Computed values

cubic TiS2 (001) surface (space group Fd-3m), 4.9 Å thin film / PET-MAD-S 1.6 (machine-learned potential) / surface energy γ 0.44 J/m2
hexagonal NiS, nickel-site copper (CuNi), dopant: Cu, 5.56% / PBEsol / unit-cell edge length a 3.417 Å / c 5.079 Å / mean dopant–neighbour distance over the 8 closest atoms 2.424 Å / relative change in volume per atom 0.690 %
manganese iron telluride MnFeTe2 (space group P-3m1) / PET-OMat-S (machine-learned potential) / average volume per atom 19.4 Å3/atom
SnPb5S4Se2 (space group P2/m), neutral antisite sulfur on the lead sublattice (SPb) (site 3 of 3), 24-atom supercell, referenced to the pure elements / AM05 (remark: doubtful: it includes the strain energy of another functional's geometry) / formation energy 2.86 eV
intermetallic PdPb2 (101) surface (space group I4/mcm), 6.7 Å thin film / PBEsol / mean density of states in a window of roughly ±0.2 eV centred on E_F 0.764 states/eV per atom
Nb3WS5Te3 (space group Cm) / r2SCAN+D3(BJ) (remark: doubtful: it includes the strain energy of another functional's geometry) / ΔH_mix relative to W4S5Te3 (Cm) and Nb4S5Te3 (Cm) 9.614 meV atom⁻¹
ordered Hf0.5Zr0.5O2 (010) surface (space group Cmmm), 13.8 Å thin film / revPBE / IP 7.19 eV
gallium aluminum nitride GaAl2N3 (space group P3m1), (11-20) slab, 6.2 Å thin film / PBEsol / IP 5.78 eV
gallium aluminum antimonide Ga2AlSb3 (space group Imm2), (100) slab, 4.3 Å thin film / optB88-vdW / electron affinity χ 3.73 eV
intermetallic CoFe (010) surface (space group Cmmm), 4.0 Å thin film / PBE / total magnetic moment per atom 2.31 Bohr magnetons per atom
VOBr (space group Pmmn) / PBE+D3(BJ) / enthalpy of formation -1.70 eV atom⁻¹
rhombohedral Ni3S2 (0001) surface, 9.3 Å thin film / PBEsol / average nearest-neighbour interatomic distance 2.191 Å / extent of the slab's atomic coordinates along the surface normal 8.210 Å / separation of the closest pair of atoms 2.149 Å
In3Al3P3Sb2As (space group P31m) / PET-OMat-S (machine-learned potential) / B_0 53 GPa
titanium tantalum aluminum carbide TiTa3Al2C2 (space group P3m1) / LDA / mean density of states in a window of roughly ±0.4 eV centred on E_F 0.332 states/eV per atom
strontium copper oxide Sr2CuO3 (space group Immm), (001) slab, 12.5 Å thin film / PBEsol+D3(BJ) (remark: doubtful: it includes the strain energy of another functional's geometry) / surface energy γ 1.05 J/m2
delta-GaSe (space group P63mc), 2D form, 2-layer slab / HSE06@PBE / calculated band gap 2.35 eV [experiment: GaSe (P63mc): band gap = 2.3 eV (film, 3 layers, 77 K, scanning tunnelling spectroscopy)]
PdNiGeSi, (100) surface slab, ca. 8 Å thick, in the ordered crystal's own setting, outermost Ge sites occupied by Ta / PBEsol / mean density of states in a window of roughly ±0.2 eV centred on E_F 0.530 states/eV per atom
6H-SiC (space group P63mc), Ga substituting for Si (site 1 of 3), 16.7% Ga / HSE06 (remark: doubtful) / net spin magnetic moment per cell 0.271 Bohr magnetons / maximum local spin moment 0.124 Bohr magnetons
PbCdSeTe (11-20) surface (space group R3m), 8.7 Å thin film / PBE / surface energy γ 0.14 J/m2
ordered Hf0.5Zr0.25Ti0.25O2 (space group C222) / PBEsol / mean electronic dielectric constant ε_∞ 4.787 / long-wavelength index of refraction (isotropic average) 2.188
HfVN2 (space group P-6m2), (11-20) surface, 5.3 Å film / r2SCAN / work function φ 2.73 eV
TaWCN (space group Pmm2), neutral missing tantalum atom (VTa), 32-atom supercell, referenced to the pure elements / SevenNet-l3i5 (machine-learned potential) / formation energy 2.45 eV
Ga3P2Sb (space group P3m1), (11-20) surface, 4.0 Å film / PBE (remark: doubtful: it includes the strain energy of another functional's geometry) / surface energy γ 0.39 J/m2
intermetallic LaPd2Zn (space group P63/mmc), neutral missing zinc atom (VZn), 32 atoms/cell / PBE / mean density of states in a window of roughly ±0.4 eV centred on E_F 0.459 states/eV per atom
V2CN (space group P4/mmm), carbon-site boron (B(C)), dopant: B, 12.5% / PBE / mean density of states in a window of roughly ±0.4 eV centred on E_F 0.674 states/eV per atom
cubic AlAs (110) surface, 4.1 Å thin film / PET-OMAD-S (machine-learned potential) / surface energy γ 0.68 J/m2
ZrTi2N3 (space group P-3m1), neutral H interstitial, 24-atom cell, from the pure elements / r2SCAN (remark: doubtful: it includes the strain energy of another functional's geometry) / formation energy 1.78 eV
B2 RuAl (space group Pm-3m) / WC / mean density of states in a window of roughly ±0.2 eV centred on E_F 0.787 states/eV per atom / ⟨v_F⟩ 5.624 10⁵ m/s
yttrium scandium aluminum nitride YScAl2N4 (space group Pmmm) / LDA / effective mass of electrons 0.20 m₀
PtNiSi2 (space group Pmc21) / PBEsol / unit-cell edge length a 3.448 Å / unit-cell parameter b 5.781 Å / c 5.346 Å / ρ 9.659 g/cm³ / average nearest-neighbour interatomic distance 2.317 Å / separation of the closest pair of atoms 2.295 Å
potassium platinum carbide K2PtC2, (11-20) surface slab, ca. 10 Å thick, in the ordered crystal's own setting, outermost K sites occupied by Na / PBEsol / calculated band gap 0.27 eV
MgCd2S3 (space group Imm2), (010) surface, 6.1 Å film / HSE06@PBE / calculated minimum direct energy gap 3.150 eV